{"formula": "orthorhombic W₃TeO₁₂", "sg": "Pmmm, orthorhombic", "xc": "PBE0@PBE", "theoretical VBM–CBM gap [eV]": 3.40}
{"formula": "orthorhombic Al₂Mo", "sg": "Fmmm, orthorhombic", "xc": "DFT-PBEsol", "volumetric mass density [g/cm³]": 5.414, "mean nearest-neighbour (NN) spacing [Å]": 2.657, "lattice constant a [Å]": 3.361, "unit cell dimension b [Å]": 4.305, "c-axis lattice parameter [Å]": 12.71, "mean Al-site bond distance (CN = 8) [Å]": 2.730}
{"formula": "rhombohedral Al₂CS", "sg": "R3m, rhombohedral", "xc": "DFT-PBEsol", "theoretical VBM–CBM gap [eV]": 0.76}
{"formula": "orthorhombic Y₃TaO₇", "sg": "Cmcm, orthorhombic", "xc": "optB88-vdW", "remark": "doubtful", "electron effective mass m* [m0]": 0.97}
{"formula": "WMoN2", "sg": "P3m1", "case": "P3m1 order with 6% unlike pairs", "xc": "PET-OMat-S (machine-learned potential)", "atomic volume [Å3/atom]": 10.2}
{"formula": "rhombohedral InAlPAs", "sg": "R3m, rhombohedral", "case": "+2% biaxial strain in the (0001) plane", "xc": "DFT-PBEsol", "remark": "without LO-TO splitting", "ω_max(Γ) [1/cm]": 353}
{"formula": "trigonal Sr₃SiSe", "sg": "P3m1, trigonal", "case": "at 4 GPa", "xc": "GW (G₀W₀@LDA)", "theoretical VBM–CBM gap [eV]": 1.08}
{"formula": "tetragonal BaPbHf₂O₆", "sg": "P4/mmm, tetragonal", "xc": "DFT-PBEsol", "remark": "doubtful", "hole effective mass (harmonic mean over directions) [m0]": 1.594}
{"formula": "cubic K₃InCl₆", "sg": "Fm-3m, cubic", "xc": "DFT-r2SCAN", "volumetric mass density [g/cm³]": 2.322, "mean nearest-neighbour (NN) spacing [Å]": 2.814, "lattice constant a [Å]": 10.84, "mean In-site bond distance (CN = 6) [Å]": 2.509}
{"formula": "FeC2N2S2", "sg": "P-1", "case": "-1.6% biaxial strain in the (001) plane", "xc": "rVV10", "largest on-site spin moment [μ_B]": 1.535, "strain energy per atom [meV atom⁻¹]": 2.921, "average in-plane stress (tensile positive) [GPa]": -1.891, "lab value": "unstrained FeC2N2S2 (C2/m): ordered moment 4.95 μB (for Fe, 10 K, neutron powder diffraction)"}
{"formula": "CoNiCuIn", "sg": "F-43m", "xc": "DFT-PBE", "net magnetization [Bohr magnetons per atom]": 0.31}
{"formula": "rhombohedral PbCdSeTe", "sg": "R3m, rhombohedral", "xc": "DFT-HSE06", "theoretical VBM–CBM gap [eV]": 0.51}
{"formula": "trigonal CdMgSSe", "sg": "P3m1, trigonal", "xc": "DFT (LDA)", "atomic volume [Å3/atom]": 25.1}
{"formula": "trigonal Ga₂NAs", "sg": "P3m1, trigonal", "xc": "rSCAN", "remark": "doubtful: it includes the strain energy of another functional's geometry", "heat of formation [eV per atom]": -0.20}
{"formula": "L12 Ni₃Ge", "sg": "Pm-3m, cubic", "xc": "DFT-PBE", "remark": "without LO-TO splitting", "ω_max(Γ) [1/cm]": 279}
{"formula": "cubic PbGe", "sg": "F-43m, cubic", "case": "-1.6% uniaxial strain along [111]", "xc": "DFT-PBEsol", "atomic volume [Å3/atom]": 31.1}
{"formula": "trigonal PdTl₂Si₂", "sg": "P-3m1, trigonal", "xc": "PET-OMAD-S (machine-learned potential)", "atomic volume [Å3/atom]": 21.4}
{"formula": "hexagonal Mn₄Sb₃As", "sg": "P-6m2, hexagonal", "xc": "MACE-MPA-0 (machine-learned potential)", "remark": "doubtful: it relaxed to a cell whose proportions differ from the given one's by over 8%", "heat of formation [eV per atom]": -0.10}
{"formula": "orthorhombic Ti₂Mo₂CN", "sg": "Cmmm, orthorhombic", "xc": "DFT-PBEsol", "lattice constant a [Å]": 6.959, "unit cell dimension b [Å]": 6.987, "c-axis lattice parameter [Å]": 3.019, "volumetric mass density [g/cm³]": 7.097, "mean nearest-neighbour (NN) spacing [Å]": 2.059}
{"formula": "rhombohedral GeSi₁₃", "sg": "R3m, rhombohedral", "case": "-1% uniaxial strain along [1-100]", "xc": "DFT-PBE", "theoretical VBM–CBM gap [eV]": 0.43}
{"formula": "La2NiTiS6", "sg": "Fm-3m", "xc": "DFT-PBE", "heat of formation [eV per atom]": -1.33}
{"formula": "GaAlO3", "sg": "R-3", "case": "at 4.5 GPa", "xc": "DFT-PBEsol", "hole effective mass (harmonic mean over directions) [m0]": 1.579}
{"formula": "rhombohedral BiInGa₂O₆", "sg": "R3, rhombohedral", "xc": "PBE0", "theoretical smallest valence-to-conduction band gap at the same k-point [eV]": 4.706}
{"formula": "CsRbZrBr3I3", "sg": "C2", "xc": "DFT-PBE", "remark": "doubtful", "electron effective mass m* [m0]": 1.41}
{"formula": "WC-type CrC", "sg": "P-6m2", "case": "-3% biaxial strain in the (0001) plane, other dimensions held", "xc": "MACE-MPA-0 (machine-learned potential)", "remark": "without LO-TO splitting", "ω_max(Γ) [1/cm]": 463}
{"formula": "rhombohedral ScCdInO₄", "sg": "R3m, rhombohedral", "case": "at 12 GPa", "xc": "DFT-PBE", "ΔV/V_0 [%]": -7.351}
{"formula": "rhombohedral Co₃Pd₂Ni₂", "sg": "R3m, rhombohedral", "xc": "rVV10", "electronic density of states near the Fermi level (within about 0.2 eV) [states/eV per atom]": 1.321, "electron spin polarization in an energy window around E_F [%]": -72.40, "largest on-site spin moment [μ_B]": 1.798}
{"formula": "MgCuO2", "sg": "Amm2", "xc": "DFT-PBE", "heat of formation [eV per atom]": -1.58}
{"formula": "AsAlN2", "sg": "P3m1", "xc": "optB88-vdW", "atomic volume [Å3/atom]": 14.1}
{"formula": "hexagonal Pb₃SeTe₂", "sg": "P-6m2, hexagonal", "case": "on the lattice of Ca3SeTe2", "xc": "PET-OMat-S (machine-learned potential)", "stiffness matrix element C44 [GPa]": 35.46}
{"formula": "hexagonal zinc(II) oxide (ZnO)", "sg": "P6₃/mmc, hexagonal", "xc": "r²SCAN+D3(BJ)", "heat of formation [eV per atom]": -1.34, "lab value": "ZnO (P63mc): formation enthalpy -83.17 kcal/mol (powder, 298 K, inactive, BET 0.5 m2/g)"}
{"formula": "rhombohedral CdSnSSe", "sg": "R3m, rhombohedral", "xc": "SevenNet-l3i5 (machine-learned potential)", "stiffness matrix element C44 [GPa]": 21.28, "ν_VRH": 0.341, "polycrystalline longitudinal sound velocity [km s⁻¹]": 3.611, "isotropic aggregate V_S [km s⁻¹]": 1.772, "θ_D from the mean sound velocity [K]": 204.5}